Simulation summary

Task: estimate the r²SCAN+U result for Li2Mo(PO4)2 [P-3].
Answer: bulk modulus B 80 GPa

Q: What does DFT-r2SCAN give for Ag2HgGeSe2S2 [C2]?
A: The bulk modulus B is 48 GPa.

Q: What does DFT-r2SCAN give for HfFeAl [Cmcm]?
A: The bulk modulus B is 133 GPa.

Q: What does r²SCAN+U give for NaV2O4 [Pmmn]?
A: The bulk modulus B is 86 GPa.

Task: estimate the DFT-r2SCAN result for Fe5Co3 [Pn-3m].
Answer: bulk modulus B 198 GPa

Q: What does DFT-r2SCAN give for Bi(SO4)F [C2/m]?
A: The bulk modulus B is 68 GPa.

Task: estimate the DFT-r2SCAN result for La2B4O9 [P-1].
Answer: bulk modulus B 142 GPa

Q: What does DFT-r2SCAN give for arsenolite (arsenious oxide)?
A: The bulk modulus B is 9 GPa.
Experimentally, it has a bulk modulus of 7 GPa (synchrotron powder XRD equation of state).

Task: estimate the DFT-r2SCAN result for La2Pd3P4 [P-4m2].
Answer: bulk modulus B 116 GPa

Task: estimate the DFT-r2SCAN result for LiCaPO4 [P61].
Answer: bulk modulus B 78 GPa

Task: estimate the r²SCAN+rVV10 result for BaSm2Te4 [Pnma].
Answer: bulk modulus B 41 GPa

Task: estimate the r²SCAN+rVV10 result for LiTcO4·3H2O [P63mc].
Answer: bulk modulus B 29 GPa